trigonal SnGe6C in P3m1, trigonal / PW91 / electronic DOS in a window of about ±0.2 eV centered on the Fermi energy 0.132 states/eV per atom
orthorhombic AgCoSi2 in Pmn21, orthorhombic, P = 6 GPa / r2SCAN meta-GGA / electronic DOS in a window of about ±0.2 eV centered on the Fermi energy 0.363 states/eV per atom
Hf2ZrTiSi4 in Pm, +4.5% biaxial strain in the (001) plane / r2SCAN meta-GGA / electronic DOS in a window of about ±0.2 eV centered on the Fermi energy 0.274 states/eV per atom / E(ε) − E(0) 55.19 meV per atom / average in-plane stress (tensile positive) 11.15 GPa
orthorhombic SnTi3, under uniaxial strain of +2% in the [010] direction / DFT (PBEsol) / electronic DOS in a window of about ±0.2 eV centered on the Fermi energy 0.920 states/eV per atom / E(ε) − E(0) 2.413 meV per atom / σ (uniaxial, tension positive) 2.807 GPa
orthorhombic Al2Sr4PN in Amm2, orthorhombic, with the lattice vectors of Sr4In2PN / r2SCAN meta-GGA (remark: doubtful: the average over energy may be far from the value at the Fermi level itself, and can even change the other way) / electronic DOS in a window of about ±0.2 eV centered on the Fermi energy 0.460 states/eV per atom
monoclinic CoFeB2 in P21/m, monoclinic, under uniaxial strain of -0.75% in the [010] direction / DFT (PBE) / electronic DOS in a window of about ±0.2 eV centered on the Fermi energy 0.649 states/eV per atom / spin polarisation in the vicinity of the Fermi level -65.69 % / largest single-site spin moment (m_max) 1.110 Bohr magnetons / E(ε) − E(0) 0.395 meV per atom / σ (uniaxial, tension positive) -2.169 GPa
PbSi3C2Ge2 in P3m1, at 4 GPa / DFT (PBEsol) / electronic DOS in a window of about ±0.2 eV centered on the Fermi energy 0.211 states/eV per atom
TiS in P63/mmc / PW91 / electronic DOS in a window of about ±0.2 eV centered on the Fermi energy 0.616 states/eV per atom / average v_F 2.671 10⁵ m/s
3R-TaS2, R3m configuration 1 prior to optimization / PBE+D3(BJ) / electronic DOS in a window of about ±0.2 eV centered on the Fermi energy 0.729 states/eV per atom / average v_F 2.785 10⁵ m/s / Drude plasma energy ħω_p averaged over directions 3.039 eV / unscreened plasma energy in the basal plane 3.694 eV / intraband plasma energy for polarisation parallel to the c axis 0.647 eV / orientation-averaged ρλ product 16.19 10⁻¹⁶ Ω m²; vs experimental value: TaS2 (P63/mmc): plasma energy = 2.98 eV (roughly, in the basal plane, from the integrated optical conductivity, on a single crystal), plasma energy = 2.98 eV (single crystal, in the basal plane, in-plane reflectivity)
tetragonal Nb2BiNaO6 in P4mm, tetragonal / DFT (PBE) / electronic DOS in a window of about ±0.2 eV centered on the Fermi energy 0.441 states/eV per atom
Zr4Al3 in P6/mmm, -2.4% biaxial strain in the (0001) plane / LAK / electronic DOS in a window of about ±0.2 eV centered on the Fermi energy 0.468 states/eV per atom
hexagonal MoHfN2 in P-6m2, hexagonal, +2.25% [11-20]/[0001] shear strain / r2SCAN meta-GGA / electronic DOS in a window of about ±0.2 eV centered on the Fermi energy 0.245 states/eV per atom / average v_F 2.384 10⁵ m/s
TaWCr2P4 in Amm2, at 3 GPa / DFT (PBEsol) / electronic DOS in a window of about ±0.2 eV centered on the Fermi energy 0.441 states/eV per atom
δ-Ni2Al3 in P-3m1 / DFT (PBE) / electronic DOS in a window of about ±0.2 eV centered on the Fermi energy 0.270 states/eV per atom
rhombohedral Ni2Pd2Co3 in R3m, rhombohedral / PW91 / electronic DOS in a window of about ±0.2 eV centered on the Fermi energy 1.318 states/eV per atom / spin polarisation in the vicinity of the Fermi level -73.84 % / largest single-site spin moment (m_max) 1.811 Bohr magnetons
MoTaS4, atomically thin sheet, isotropic in-plane strain of -1.6% / optB86b-vdW / electronic DOS in a window of about ±0.2 eV centered on the Fermi energy 0.497 states/eV per atom
trigonal NbAsBr in P3m1, trigonal / PBE+D3(BJ) / electronic DOS in a window of about ±0.2 eV centered on the Fermi energy 0.710 states/eV per atom
rhombohedral Cu2NiCo in R-3m, rhombohedral / DFT (PBEsol) / electronic DOS in a window of about ±0.2 eV centered on the Fermi energy 0.950 states/eV per atom / average v_F 3.039 10⁵ m/s / spin polarisation in the vicinity of the Fermi level -51.07 % / largest single-site spin moment (m_max) 1.570 Bohr magnetons / Drude plasma energy ħω_p averaged over directions 5.757 eV / unscreened plasma energy in the basal plane 6.129 eV
PtNiSi4 in R-3m, on the lattice of CoNiSi4 / DFT (PBE) / electronic DOS in a window of about ±0.2 eV centered on the Fermi energy 0.287 states/eV per atom
tetragonal PtCuIrRu in P4mm, tetragonal / rSCAN / electronic DOS in a window of about ±0.2 eV centered on the Fermi energy 0.643 states/eV per atom / average v_F 4.935 10⁵ m/s
trigonal ZrSiGe2 in P3m1, trigonal / DFT (PBE) / electronic DOS in a window of about ±0.2 eV centered on the Fermi energy 0.665 states/eV per atom
rhombohedral In2CTe in R-3m, rhombohedral / DFT (PBEsol) / electronic DOS in a window of about ±0.2 eV centered on the Fermi energy 0.350 states/eV per atom / average v_F 7.882 10⁵ m/s
La2RuAlO6 in R-3, -0.5% uniaxial strain along [0001] / DFT (PBEsol) / electronic DOS in a window of about ±0.2 eV centered on the Fermi energy 0.447 states/eV per atom / spin polarisation in the vicinity of the Fermi level -87.67 % / largest single-site spin moment (m_max) 0.545 Bohr magnetons / E(ε) − E(0) 0.170 meV per atom / σ (uniaxial, tension positive) -0.894 GPa
HfTiNb2Si4 in Pm / r2SCAN meta-GGA / electronic DOS in a window of about ±0.2 eV centered on the Fermi energy 0.453 states/eV per atom